Simulation summary

[PET-OMat-S (machine-learned potential)] Ti4SnSiN2 (space group P-6m2): volume per atom = 13 Å3/atom
[optB88-vdW] RhAgIr6 (space group P4/mmm): volume per atom = 15 Å3/atom
[r2SCAN meta-GGA] hemusite (Cu₆SnMoS₈), pressure: 8 GPa: volume per atom = 18 Å3/atom
[DFT (PBEsol)] Pb2STe (space group R3m), -0.5% biaxial strain in the (0001) plane: volume per atom = 29 Å3/atom
[vdW-DF2] tetragonal Hf₄RuAg₃ (space group P4/mmm): volume per atom = 20 Å3/atom
[WC] SrLiP (space group P63/mmc): volume per atom = 22 Å3/atom
[MACE-MPA-0 (machine-learned potential)] rhombohedral BeHg₃S₂Te₂ (space group R3m): volume per atom = 28 Å3/atom
[DFT (PBEsol)] orthorhombic MgMn₂SeTe₂ (space group Immm) (remark: not the ground state): volume per atom = 22 Å3/atom
[rVV10] monoclinic C₃H₆CrN₂O₆ (space group P2₁/m), pressure: 1 GPa: volume per atom = 10 Å3/atom
[PET-OMat-S+D3(BJ) (machine-learned potential)] monoclinic P₂SSe₂ (space group C2/m), pressure: 0.5 GPa: volume per atom = 20 Å3/atom
[N12] Pb2Sn2SeS3 (space group Cmmm), +0.5% uniaxial strain along [001]: volume per atom = 26 Å3/atom
[r2SCAN+rVV10] gamma-GeTe (space group Pnma), at 2 GPa: volume per atom = 25 Å3/atom; vs experiment: GeTe (Fm-3m) at ambient pressure: volume = 27.16 Å³/atom (diffraction)
[PET-MAD-S 1.6 (machine-learned potential)] tetragonal BaLaPt (space group P4/nmm): volume per atom = 34 Å3/atom
[HSE06 hybrid DFT] trigonal Ca₃Sc₃Ge₂TaO₁₄ (space group P321): volume per atom = 13 Å3/atom
[DFT-LDA] cubic NiGe (space group P2₁3): volume per atom = 12 Å3/atom; vs experiment: NiGe (Pnma): volume = 13.40 Å³/atom (diffraction)
[DFT (PBEsol)] Lu6UO12 (space group R-3): volume per atom = 13 Å3/atom
[PET-OMat-S (machine-learned potential)] monoclinic In₄CuO₇ (space group C2/m): volume per atom = 14 Å3/atom
[PET-OMat-S (machine-learned potential)] monoclinic Cu₂ZnSiSSe₃ (space group Cm): volume per atom = 21 Å3/atom
[PET-MAD-S 1.6 (machine-learned potential)] orthorhombic WGeO₄ (space group Pnna), under biaxial strain of -2% in the (001) plane: volume per atom = 13 Å3/atom
[AM05] tetragonal RuNi₃Al₄ (space group P4/mmm): volume per atom = 12 Å3/atom
[r2SCAN meta-GGA] Sn2InTe4 (space group P2/m): volume per atom = 33 Å3/atom
[HSE06 hybrid DFT] Na2TaVS4 (space group P-62m): volume per atom = 17 Å3/atom
[DFT (PBEsol)] orthorhombic BeAg₂PbTe₄ (space group Ama2): volume per atom = 30 Å3/atom
[MACE-MPA-0 (machine-learned potential)] trigonal Ca₃Zn₂Ga (space group P-3m1): volume per atom = 25 Å3/atom
[r2SCAN meta-GGA] tetragonal Ti₂MoRh (space group P4/mmm), P4/mmm-ordered, unlike-pair fraction 67%: volume per atom = 15 Å3/atom
[r2SCAN+D3(BJ)] trigonal Sn₃S₂Se₄ (space group P3m1): volume per atom = 25 Å3/atom
[r2SCAN+D3(BJ)] tetragonal Bi₂OS₂ (space group P4/nmm), under biaxial strain of -1.5% in the (001) plane: volume per atom = 21 Å3/atom
[DFT (PBEsol)] triclinic ScGaNb₂O₈ (space group P-1), under biaxial strain of +1.5% in the (010) plane: volume per atom = 11 Å3/atom
[OFR2] tetragonal CeAu₂Ga₂ (space group I4/mmm): volume per atom = 20 Å3/atom
[HSE06 hybrid DFT] trigonal Hf₃Zr₂VN₆ (space group P3m1), under biaxial strain of +1% in the (0001) plane: volume per atom = 11 Å3/atom
[DFT (PBEsol)] cubic KP₆ (space group Pm-3m): volume per atom = 29 Å3/atom
[r2SCAN meta-GGA] monoclinic GaSbO₄ (space group P2/c): volume per atom = 11 Å3/atom